Within DFT-r2SCAN, Li3YBr6 (Fm-3m) is found to have a volume of 31.4 Å³/atom.

NaBiO2 (C2/c, monoclinic) (under uniaxial strain of -0.75% in the [001] direction) was studied in MACE-MPA-0 (machine-learned potential), where its volume equals 15.9 Å³/atom. As measured, unstrained NaBiO2 (C2/c) has a volume of 15.60 Å³/atom (diffraction).

Within r²SCAN+rVV10, SnReSe2Te2 (Pm) is found to have a volume of 25.8 Å³/atom.

Within DFT-PBEsol, Pb2HfTiO6 (P4/mmm, tetragonal) (pressurized to 20 GPa) is found to have a volume of 11.9 Å³/atom.

Within MACE-MPA-0+D3(BJ) (machine-learned potential), GaAl3N4 (Cm) (-2.25% biaxial strain in the (001) plane) is found to have a volume of 10.4 Å³/atom.

Within GFN1-xTB (tight binding), W4S7Se (P3m1, trigonal) (+1% equibiaxial strain in (0001)) is found to have a volume of 17.5 Å³/atom.

NaAg2SbTe4 (I-42m) was studied in DFT (LDA), where its volume equals 33.6 Å³/atom.

SnSSe (R3m, rhombohedral) was studied in DFT (LDA), where its volume equals 23.9 Å³/atom.

Within MACE-MPA-0 (machine-learned potential), Hf3NbO8 (P-4m2, tetragonal) is found to have a volume of 11.2 Å³/atom.

ZrGe3O8 (Immm, orthorhombic) was studied in DFT-r2SCAN, where its volume equals 10.3 Å³/atom.

Within PET-OMat-S (machine-learned potential), TiCo2NiSi2 (Pmc21) (+1.5% uniaxial strain along [100]) is found to have a volume of 11.9 Å³/atom.

CrMoO6 (P4mm, tetragonal) was studied in DFT-PBEsol, where its volume equals 13.4 Å³/atom.

Within MACE-MPA-0+D3(BJ) (machine-learned potential), ScAlO3 (C2/m) is found to have a volume of 10.4 Å³/atom. As measured, ScAlO3 (Pnma) has a volume of 9.30 Å³/atom (283 K, diffraction).

Zr2Ti3N5 (C2/m, monoclinic) (pressurized to 4.5 GPa) was studied in DFT-PBEsol, where its volume equals 10.2 Å³/atom.

Within PW91, SiGe (Pmma) is found to have a volume of 22.0 Å³/atom.

GeSi2O6 (C222, orthorhombic) (-1% equibiaxial strain in (001)) was studied in PET-MAD-S 1.6 (machine-learned potential), where its volume equals 14.4 Å³/atom.

Within SevenNet-l3i5 (machine-learned potential), HfZr2NbO8 (P-4m2) is found to have a volume of 11.5 Å³/atom.

Hf3TiO8 (Amm2) was studied in DFT-PBE, where its volume equals 11.1 Å³/atom.

Within rigid-ion Morse (force field), SrCaTiSnO6 (I-4) (-1% biaxial strain in the (100) plane) is found to have a volume of 12.2 Å³/atom.

BeSO4 (F-43m, cubic) was studied in DFT-r2SCAN, where its volume equals 14.8 Å³/atom. When BeSO4 (I-4) is measured, the volume is 11.59 Å³/atom (diffraction).

SnGe2Si5 (P3m1, trigonal) (-1.6% equibiaxial strain in (0001)) was studied in revTPSS, where its volume equals 21.3 Å³/atom.

Within PET-OMat-S (machine-learned potential), NaH2OCl (Cmcm, orthorhombic) (pressurized to 4.5 GPa) is found to have a volume of 12.4 Å³/atom.

Within DFT-r2SCAN, L12 La3In (Pm-3m, cubic) (-1% equibiaxial strain in (110)) is found to have a volume of 32.3 Å³/atom. Experiment gives unstrained La3In (Pm-3m) a volume of 32.88 Å³/atom (diffraction).

AgCuRu (P3m1, trigonal) was studied in PET-OMat-S (machine-learned potential), where its volume equals 14.5 Å³/atom.

Within DFT-PBE, Hf3Zr2N5 (Immm, orthorhombic) (-1% equibiaxial strain in (100)) is found to have a volume of 11.7 Å³/atom.

Within DFT-PBEsol, CoIn2 (C2/c, monoclinic) is found to have a volume of 17.6 Å³/atom. Experimentally, CoIn2 (Fddd) has a volume of 18.46 Å³/atom (diffraction).

Ta3Mo2VC6 (Pm, monoclinic) (-1.5% equibiaxial strain in (100)) was studied in DFT-PBE, where its volume equals 10.4 Å³/atom.

GeSiO4 (P21212) (-1.2% biaxial strain in the (100) plane) was studied in PET-OMAD-S (machine-learned potential), where its volume equals 8.3 Å³/atom.

InGaAsSb (R3m, rhombohedral) (+1% equibiaxial strain in (10-10)) was studied in MACE-MPA-0 (machine-learned potential), where its volume equals 30.5 Å³/atom.

Within DFT-PBE, Hg2STe (P3m1) is found to have a volume of 32.3 Å³/atom.

ZrC (P63/mmc, hexagonal) (NiAs-type starting geometry) was studied in rSCAN, where its volume equals 13.7 Å³/atom. When ZrC (Fm-3m) is measured, the volume is 12.98 Å³/atom (298 K, diffraction).

Within DFT-PBEsol, CrNi3 (I4/mmm) (at 6 GPa) is found to have a volume of 10.3 Å³/atom.